Simulation summary

Formula, Space group, System, Theory, Remark, Result, expt.
La5PSb4, I4/mmm, +3.6% biaxial strain in the (001) plane, GAM, -, energy difference ΔE with respect to the unstrained lattice 22.53 meV atom⁻¹; average in-plane stress (tensile positive) 3.124 GPa, -
NbNi4 intermetallic, "R-3m, rhombohedral", -, r2SCAN+rVV10, -, net magnetic moment μ 0.5 μB/atom, -
rubidium erbium vanadium oxide Rb3ErV2O8, "P-3m1, trigonal", "biaxially strained by +2.4% in the (11-20) plane, cell otherwise fixed", DFT-PBEsol, not the ground state, maximum local spin moment 2.877 Bohr magnetons; energy difference ΔE with respect to the unstrained lattice 5.575 meV atom⁻¹; average in-plane stress (tensile positive) 2.275 GPa, -
PtSe2, P21/c, -, r2SCAN+rVV10, -, shortest Pt–X distance (X any atom) 2.433 angstrom, -
TaFeP, Pnma, -, BEEF-vdW, -, calculated VBM–CBM gap 0.0 eV, -
InAlAsSb, "Pmc2_1, orthorhombic", -, DFT-PBEsol, -, K0 55 GPa, -
WSn2S4Se2, "P-6m2, hexagonal", -, TPSSh, "doubtful: the step to a band edge, which was taken from another method's bands, may not hold here", calculated VBM–CBM gap 0.4 eV, -
nickel antimonide Ni3Sb4, "C2/m, monoclinic", -, MACE-MPA-0 (machine-learned potential), -, average volume per atom 19 Å3/atom, -
zirconium molybdenum tungsten oxide Zr2Mo3WO16, "P1, triclinic", "biaxially strained by +1% in the (001) plane, cell otherwise fixed", DFT (r2SCAN), doubtful, mh* (harmonic average over directions) 2.163 m_e, -
VMnCo4Ga2 intermetallic, "R-3m, rhombohedral", "biaxial ε∥ = +3%, (0001) plane", DFT (r2SCAN), -, calculated VBM–CBM gap 0.0 eV, -
antimony selenoiodide, "Pnma, orthorhombic", "biaxial ε∥ = +1.5%, (001) plane", r2SCAN+D3(BJ), -, average volume per atom 33 Å3/atom, unstrained SbSeI (Pnma): volume 31.15 Å³/atom (diffraction)
Pb4Cd2Te5Se, "C2/m, monoclinic", -, hybrid DFT (HSE06), -, calculated lowest direct band-gap energy E_dir 0.737 eV, -
HfNiGeSi, "P4/nmm, tetragonal", -, DFT (LDA), doubtful: it includes the strain energy of another functional's geometry, E_form -0.7 eV per atom, -
Ti2S3Te, "P3m1, trigonal", under 2 GPa, HSE06+D3(BJ), -, average volume per atom 19 Å3/atom, -
Ba6Re2N6O, "R-3, rhombohedral", "biaxial ε∥ = +1.6%, (0001) plane", DFT-PBEsol, -, lattice strain Δd/d0 of the (0001) planes -1.229 %, -
Ga6BAs7, "R3m, rhombohedral", using the Al6BAs7 cell parameters, DFT (r2SCAN), -, nearest-neighbor distance averaged over all atoms 2.373 angstrom; ⟨d⟩ from the Ga site to its 4 NNs 2.435 angstrom, -